DFT results

Crystal  Space group  Case  Method  Remark  Result  lab value
GaInO$_{3}$  R32, no. 155  under uniaxial strain of +0.75% in the [0001] direction  MACE-MPA-0+D3(BJ) (machine-learned potential)  -  volume 11.4 A^3/atom  unstrained GaInO3 (P63/mmc): volume 11.42 Å³/atom (diffraction)
Ge$_{7}$Si$_{3}$  R3m, no. 160  -  Tersoff (force field)  -  compression modulus 82 GPa  -
HfZrNb$_{2}$Si$_{4}$  Pmm2, no. 25  -  r²SCAN  -  volume 17.0 A^3/atom  -
In$_{3}$AlP$_{3}$As  Amm2, no. 38  under an applied pressure of 1 GPa  GGA-PBE  -  maximum distance from Al to its first-shell neighbors 2.704 angstrom; ΔV/V$_{0}$ -1.316 %  -
tetragonal WO$_{3}$  P4/ncc, no. 130  under an applied pressure of 8 GPa  r²SCAN  -  volume 12.6 A^3/atom  WO3 (P4/ncc) at ambient pressure: volume 13.74 Å³/atom (diffraction)
LaScFe4  F-43m  -  SevenNet-0 (machine-learned potential)  -  lowest zone-center optical phonon frequency (negative if imaginary) 90.70 cm^-1  -
fcc Zr  -  -  revPBE  -  compression modulus 87 GPa  Zr (P63/mmc): bulk modulus 89.8 GPa
ZrSiC$_{2}$  P6$_{3}$mc, no. 186  -2.4% (0001) biaxial strain  PET-OMAD-S+D3(BJ) (machine-learned potential)  -  energy relative to the unstrained structure 13.55 meV/atom; average in-plane stress (tensile positive) -7.497 GPa  -
PbMgSSe  R3m, no. 160  -  GGA-PBE  -  hole effective mass (harmonic mean over directions) 1.033 m0; polycrystalline shear modulus in the Voigt-Reuss-Hill approximation 11.33 GPa; aggregate Young's modulus Y (VRH) 30.86 GPa; single-crystal elastic constant C11 56.14 GPa; single-crystal elastic constant C12 30.43 GPa  -
hexagonal MoP  -  -1% (0001) biaxial strain  WC  -  theoretical energy gap 0.00 eV  unstrained MoP (P-6m2): band gap 0 eV (a metal, no gap)
NdOBr  P4/nmm, no. 129  -  LAK  not the ground state  magnetic moment 1.00 μ_B/atom  -
VO$_{2}$  P4$_{2}$/mnm, no. 136  in the SnO$_{2}$ lattice  GGA-PBEsol  without LO-TO splitting  ω$_{max}$(Γ) 436 cm^-1  unstrained VO2 (low-temperature phase, P21/c): highest zone-centre phonon 710 cm⁻¹ (infrared-active, E perpendicular to a_m, infrared spectroscopy)
Sb2Se2Te  -  sheet  GGA-PBEsol  doubtful  IP 5.44 eV  -
GaInSb2  F-43m  -  GGA-PBEsol  -  ρ$_{calc}$ 5.622 g/cc; mean nearest-neighbour distance 2.705 angstrom; unit-cell parameter a 12.65 angstrom  -
Hf$_{3}$Ru$_{3}$As$_{2}$P  P$\bar{6}$, no. 174  -1.5% (11$\bar{2}$0) biaxial strain  PET-MAD-S 1.6 (machine-learned potential)  -  volume 15.4 A^3/atom  -
ScBiO$_{3}$  Cm, no. 8  -  GGA-PBE  -  volume 14.5 A^3/atom  ScBiO3 (C2): volume 13.73 Å³/atom (diffraction)
LuInGa2O6  R3  -  GGA-PBEsol  -  effective mass of electrons 0.25 m0  -
CdIn$_{2}$Se$_{2}$Te$_{2}$  C2, no. 5  -  WC  -  hole effective mass (harmonic mean over directions) 0.174 m0  -
Sb4S3Te3  R3m  -  MACE-MPA-0+D3(BJ) (machine-learned potential)  without LO-TO splitting  ω$_{max}$(Γ) 256 cm^-1  -
LiAg$_{2}$Al  P4/mmm, no. 123  -  BLYP  -  electronic density of states near the Fermi level (within about 0.2 eV) 0.272 states/eV per atom; average electron speed at the Fermi level 11.64 10⁵ m/s  -
MoTe$_{2}$  -  two-dimensional crystal  LDA  -  IP 5.09 eV  -
BeCd$_{2}$HgSe$_{4}$  Pmm2, no. 25  -  GGA-PBEsol  -  lowest zone-center optical phonon frequency (negative if imaginary) 25.64 cm^-1  -
Al$_{4}$N$_{3}$F$_{3}$  C2, no. 5  -  HSE06@PBE  -  theoretical minimum direct band gap 4.699 eV  -
w-InN  -  +1.5% (0001) biaxial strain  GGA-PBEsol  -  lattice strain perpendicular to the (0001) planes -1.225 %  -